Computed values

Calculations on CdHgZnS3 [Pmm2, no. 25] with PET-OMat-S (machine-learned potential) yield a bulk modulus of 56 GPa.
Calculations on TaMoAs2 [Imm2] with DFT-PBEsol yield a bulk modulus of 197 GPa.
With PET-OMAD-S (machine-learned potential), we obtain for InGaN2 [Cm] a bulk modulus of 151 GPa.
With DFT-PBEsol, we obtain for Rb2FeIr3As4 [C222, no. 21] a bulk modulus of 55 GPa.
Calculations on MgHg2Se2Te [Cm] with DFT-PBEsol yield a bulk modulus of 45 GPa.
Calculations on V8Cr3W [C2/m, no. 12] with DFT-r2SCAN yield a bulk modulus of 217 GPa.
With PET-OMat-S (machine-learned potential), we obtain for TiIr2Ga [I4/mmm, no. 139] a bulk modulus of 226 GPa.
With PET-OMat-S (machine-learned potential), we obtain for InGa3As2Sb2 [R3m, no. 160] a bulk modulus of 46 GPa.
Calculations on BaCdCu2O4 [Cmmm, no. 65] with MACE-MPA-0 (machine-learned potential) yield a bulk modulus of 64 GPa.
With DFT-PBEsol, we obtain for Hg5SSeTe3 [R3m] a bulk modulus of 45 GPa.
With PET-OMat-S (machine-learned potential), we obtain for CdHfSb [P4/nmm, no. 129] a bulk modulus of 69 GPa.
Calculations on Be3CdTe4 [Cm] with DFT-PBEsol yield a bulk modulus of 53 GPa.
In experiments on NbN (hexagonal epsilon, P63/mmc), the bulk modulus is 373 GPa (ceramic, 300 K, ultrasonic measurements). With DFT-PBEsol, we obtain for anti-NiAs-type niobium nitride a bulk modulus of 343 GPa.
With DFT-PBEsol, we obtain for RbKPb2S3 [Cm, no. 8] a bulk modulus of 16 GPa.
Calculations on Pt7Pd [Fm-3m, no. 225] with EAM (force field) yield a bulk modulus of 285 GPa.
Calculations on Ti2PdIn [P4/mmm] with SevenNet-l3i5 (machine-learned potential) yield a bulk modulus of 127 GPa.
With SevenNet-0 (machine-learned potential), we obtain for CaGd2InS [P4/mmm, no. 123] (remark: not the ground state) a bulk modulus of 65 GPa.
Calculations on Al4NAs2Sb [I-4, no. 82] with PET-MAD-S 1.6 (machine-learned potential) yield a bulk modulus of 82 GPa.
With MACE-MPA-0 (machine-learned potential), we obtain for CaNi2Cd [R-3m, no. 166] a bulk modulus of 51 GPa.
Calculations on Ba3HfZr2O9 [P-3m1, no. 164] with MACE-MPA-0 (machine-learned potential) yield a bulk modulus of 153 GPa.
Calculations on Ge5C3 [I-42m, no. 121] with DFT-PBEsol yield a bulk modulus of 138 GPa.
With DFT-PBEsol, we obtain for Mg2SnGeAsP3 [P1, no. 1] a bulk modulus of 61 GPa.
Calculations on ZrV2C2 [Immm] with PET-MAD-S 1.6 (machine-learned potential) yield a bulk modulus of 177 GPa.
Calculations on TlGaPBi [Cc, no. 9] with MACE-MPA-0 (machine-learned potential) yield a bulk modulus of 43 GPa.